Calculated properties

r2SCAN run on monoclinic LaSnF7 (space group P21/c, #14) finished: shear modulus μ = 25 GPa, tensile modulus = 61 GPa
r2SCAN run on Cu3Mg2SbO6 (space group R-3c) finished: compression modulus = 131 GPa
r2SCAN+rVV10 run on (10-13) hexagonal Ta2Be3Zn surface (space group P63/mmc, #194) finished: surface energy σ = 2.98 J/m²
r2SCAN run on hexagonal HfSb (space group P63/mmc, #194) finished: ΔE_f = -0.55 eV per atom
HSE06 run on monoclinic Sr2InTaO6 (space group P21/c, #14) finished: calculated direct gap E_g^dir = 6.01 eV, calculated E_g (with SOC) = 5.86 eV, ρ = 7.04 g/cm3, formation energy ΔE_cp relative to the most competing phases = -40 meV per atom [measured: band gap = 3.84 eV (powder, diffuse reflectance)]
r2SCAN+rVV10, from the optical spectrum run on monoclinic Cu3SbTe4 (space group C2/m, #12) finished: intraband plasma frequency = 4.36 eV
r2SCAN run on Ba2PtGe3 (space group Fmmm) finished: net magnetization = 0.00 μ_B/atom
PBEsol run on AgCd7 (space group P-6m2) finished: compression modulus = 70 GPa
r2SCAN run on CaLu2O4 (space group Fd-3m) finished: phonon thermal conductivity κ_ph in the direction where it is highest, from the Boltzmann equation with r2SCAN at 600 K = 6.81 W m-1 K-1
HSE06 run on monoclinic Pb4Hf3TiO12 (space group Pm, #6) finished: net magnetization = 0.00 μ_B/atom
r2SCAN+rVV10 run on hexagonal NiZn5 (space group P-62m, #189) finished: ΔE_f = -0.12 eV per atom
HSE06 run on tetragonal CaSiO3 (space group I41/a, #88) finished: ΔE_f = -3.03 eV per atom [measured: CaSiO3 (phase not stated): formation enthalpy = -378.6 kcal/mol (298 K)]
r2SCAN run on orthorhombic Ni5Al2Ge (space group Cmmm, #65) finished: volume = 11.4 Å³ per atom
r2SCAN+rVV10 with independent particles and HSE06's gap, at 589 nm run on Cu2MgSiSeS3 (space group Cm) finished: double refraction at 589 nm (if that is longer than the direct-gap wavelength) = 0.101, n at 589 nm (for ħω < direct E_g) = 2.59
Boltzmann equation in r2SCAN+U run on CrSbO4 (space group Cmmm) finished: wave-like tunneling fraction of the lattice thermal conductivity at 300 K from the Boltzmann transport equation with r2SCAN+U = 0.32 %, mean phonon Γ/ω (r2SCAN+U, 300 K) = 0.6 %
r2SCAN+rVV10 run on monoclinic PSe2 (space group P21, #4) finished: net magnetization = 0.00 μ_B/atom
r2SCAN run on monoclinic Zn2Si2SbAs3 (space group C2, #5) finished: shear modulus μ = 44 GPa, tensile modulus = 110 GPa
r2SCAN, from the optical spectrum run on orthorhombic ScCrC2 (space group Pmmn, #59) finished: intraband plasma frequency = 2.34 eV
Boltzmann equation in r2SCAN+U, with I's mass set to 260 run on cubic GdCu6O8I (space group Fm-3m, #225), temperature: 300, mass of: I, mass: 260.0 (remark: without scattering by electrons or spins; metallic, and in good metals electrons carry most of the heat; the lattice part leaves out scattering by electrons, so may be too high) finished: κ_lat,b(300 K) from r²SCAN+U BTE calculations with the mass of one atomic species changed = 9.44 W m-1 K-1, r²SCAN+U Boltzmann transport lattice thermal conductivity κ_lat along c at 300 K with one element assigned a different mass = 9.44 W m-1 K-1
the RPA on formation and cohesion (on r2SCAN's orbitals) run on tetragonal ThTiO4 (space group I41/a, #88) (remark: from hcp Ti) finished: RPA formation energy = -3.59 eV per atom
AMSET without the carriers' screening of phonons (r2SCAN's bands fitted to HSE06's, with spin-orbit coupling) run on MgZnSeS (space group P3m1) finished: AMSET hole drift mobility at T = 900 K = 5 cm² V⁻¹ s⁻¹, AMSET power factor S²σ at optimal hole doping at 900 K = 7.5 μW/(cm K²), thermoelectric power from AMSET for 10¹⁹ holes/cm³ at 900 K = 458 μV/K, peak p-type ZT at 900 K with an assumed lattice thermal conductivity = 0.43, second-best-axis μ_p at 900 K computed with AMSET = 7 cm² V⁻¹ s⁻¹, polar optical phonon scattering rate of holes in the pure crystal at 900 K = 339.5 per ps
r2SCAN+rVV10 run on (213) tetragonal In5Bi3 surface (space group I4/mcm, #140) finished: surface energy σ = 0.49 J/m²
r2SCAN run on hexagonal Sr3CrS5 (space group P63/mcm, #193) finished: spectral width of the transparent region above the lowest plasmon frequency = 0.00 eV, width of the spectral range with hyperbolic behavior = 1.26 eV, chroma C* = 6, L* value = 52, a* = -4, b* component in CIE L*a*b* color space = -5
r2SCAN run on tetragonal LiFeP (space group P4/nmm, #129) finished: calculated band-gap energy = 0.00 eV